Calculated properties

Crystal & Space group & Case & Method & Result & experiment \\
\hline
intermetallic Cu2Al5 & I4/mmm & -0.75% biaxial strain in the (100) plane & r²SCAN & density of electronic states g(E) within roughly 0.2 eV on either side of the Fermi level 0.340 states/eV per atom; E_strain 1.068 meV atom⁻¹; avg. in-plane stress (+ = tension) -1.480 GPa & - \\
hafnium nitride (Hf4N3) & C2/m & -2% biaxial strain in the (001) plane & HSE & density of electronic states g(E) within roughly 0.2 eV on either side of the Fermi level 0.292 states/eV per atom; E_strain 14.85 meV atom⁻¹; avg. in-plane stress (+ = tension) -9.338 GPa & - \\
CsCl-type PdCu & - & - & HSE & density of electronic states g(E) within roughly 0.2 eV on either side of the Fermi level 0.208 states/eV per atom; mean carrier speed at the Fermi energy 9.888 10⁵ m/s & - \\
vanadium tantalum titanium nitride (VTa2TiN4) & P3m1 & on the lattice of VRu2TiN4 & rSCAN & density of electronic states g(E) within roughly 0.2 eV on either side of the Fermi level 0.406 states/eV per atom & - \\
L12 Ni3Fe & Pm-3m & +4.5% biaxial strain in the (111) plane & LDA & density of electronic states g(E) within roughly 0.2 eV on either side of the Fermi level 0.798 states/eV per atom; spin polarization P close to the Fermi level -60.72 %; maximum spin magnetic moment on a single atom 2.825 μ_B & unstrained Ni3Fe (Pm-3m): ordered moment = 2.97 μB (for Fe, neutron diffraction) \\
intermetallic Hf2PdNi3Al2 & P3m1 & - & optPBE-vdW & density of electronic states g(E) within roughly 0.2 eV on either side of the Fermi level 0.607 states/eV per atom & - \\
titanium selenide (TiSe3) & Cmcm & at 1 GPa & r2SCAN+D3(BJ) & density of electronic states g(E) within roughly 0.2 eV on either side of the Fermi level 0.090 states/eV per atom & - \\
intermetallic BaZnInGa2 & Imm2 & - & r2SCAN+SOC & density of electronic states g(E) within roughly 0.2 eV on either side of the Fermi level 0.347 states/eV per atom & - \\
intermetallic TaIr & Cmcm & - & HSE & density of electronic states g(E) within roughly 0.2 eV on either side of the Fermi level 0.319 states/eV per atom; mean carrier speed at the Fermi energy 3.350 10⁵ m/s; shear modulus (VRH average) 124.5 GPa; Hill-averaged Young's modulus 326.0 GPa; Poisson's ratio from the Hill-averaged bulk and shear moduli 0.309; longitudinal sound speed in the polycrystalline material 4.882 km/s & - \\
Hf3V2C2N3 & R3m & - & HSE & density of electronic states g(E) within roughly 0.2 eV on either side of the Fermi level 0.303 states/eV per atom & - \\
TiNi3SiGe & P-6m2 & at 6 GPa & vdW-DF2 & density of electronic states g(E) within roughly 0.2 eV on either side of the Fermi level 0.752 states/eV per atom & - \\
face-centered cubic Co & - & - & r²SCAN & density of electronic states g(E) within roughly 0.2 eV on either side of the Fermi level 0.644 states/eV per atom; mean carrier speed at the Fermi energy 5.449 10⁵ m/s; spin polarization P close to the Fermi level -60.64 %; maximum spin magnetic moment on a single atom 1.914 μ_B; energy difference ΔE with respect to the Pm-3n phase -89.28 meV atom⁻¹ & Co (cubic close-packed (fcc), nanocrystalline, Fm-3m): ordered moment = 1.8 μB (film, 21.6 nm, for Co, 300 K, SQUID magnetometry) \\
Ti4CrFe3 & P4/mmm & - & GGA-PBEsol & density of electronic states g(E) within roughly 0.2 eV on either side of the Fermi level 0.651 states/eV per atom & - \\
intermetallic BaPdSn2 & C2/c & - & r²SCAN & density of electronic states g(E) within roughly 0.2 eV on either side of the Fermi level 0.545 states/eV per atom; energy difference ΔE with respect to the Cmcm phase 78.08 meV atom⁻¹ & - \\
body-centered cubic Ta & - & - & GGA-PBEsol & density of electronic states g(E) within roughly 0.2 eV on either side of the Fermi level 1.329 states/eV per atom; mean carrier speed at the Fermi energy 6.071 10⁵ m/s; energy difference ΔE with respect to the Cccm phase -114.1 meV atom⁻¹ & - \\
thallium palladium fluoride (TlPdF3) & Pm-3m & - & LDA & density of electronic states g(E) within roughly 0.2 eV on either side of the Fermi level 0.292 states/eV per atom & - \\
LaFeO3 & Imma & - & GGA-PBEsol & density of electronic states g(E) within roughly 0.2 eV on either side of the Fermi level 0.523 states/eV per atom; spin polarization P close to the Fermi level -61.02 %; maximum spin magnetic moment on a single atom 2.456 μ_B & LaFeO3 (orthorhombic perovskite, Pnma): ordered moment = 4.4 μB (for Fe, neutron diffraction) \\
intermetallic NiCu2Sn4 & R-3m & on the lattice of AuCu2Sn4 & r²SCAN & density of electronic states g(E) within roughly 0.2 eV on either side of the Fermi level 0.429 states/eV per atom & - \\
MoSTe & Imma & - & AM05 & density of electronic states g(E) within roughly 0.2 eV on either side of the Fermi level 0.874 states/eV per atom & - \\
intermetallic Y4Al5Zn & Amm2 & +1% uniaxial strain along [100], other dimensions held & HSE & density of electronic states g(E) within roughly 0.2 eV on either side of the Fermi level 0.612 states/eV per atom; E_strain 1.059 meV atom⁻¹; uniaxial stress σ (positive in tension) 1.535 GPa & - \\
Ti3SbO2 & P-3m1 & at 6 GPa & GGA-PBEsol & density of electronic states g(E) within roughly 0.2 eV on either side of the Fermi level 0.799 states/eV per atom & - \\
MgCuSTe & P4/mmm & - & MS-B86bl & density of electronic states g(E) within roughly 0.2 eV on either side of the Fermi level 0.425 states/eV per atom; mean carrier speed at the Fermi energy 4.848 10⁵ m/s & - \\
VMoS2Se2 & R3m & - & r2SCAN+D3(BJ) & density of electronic states g(E) within roughly 0.2 eV on either side of the Fermi level 0.163 states/eV per atom; spin polarization P close to the Fermi level -63.44 %; maximum spin magnetic moment on a single atom 1.013 μ_B & - \\
silver copper iodide (AgCu2I4) & P-42m & +2% biaxial strain in the (110) plane, other dimensions held & GGA-PBEsol & density of electronic states g(E) within roughly 0.2 eV on either side of the Fermi level 0.764 states/eV per atom; E_strain 3.889 meV atom⁻¹; avg. in-plane stress (+ = tension) 0.969 GPa & - \\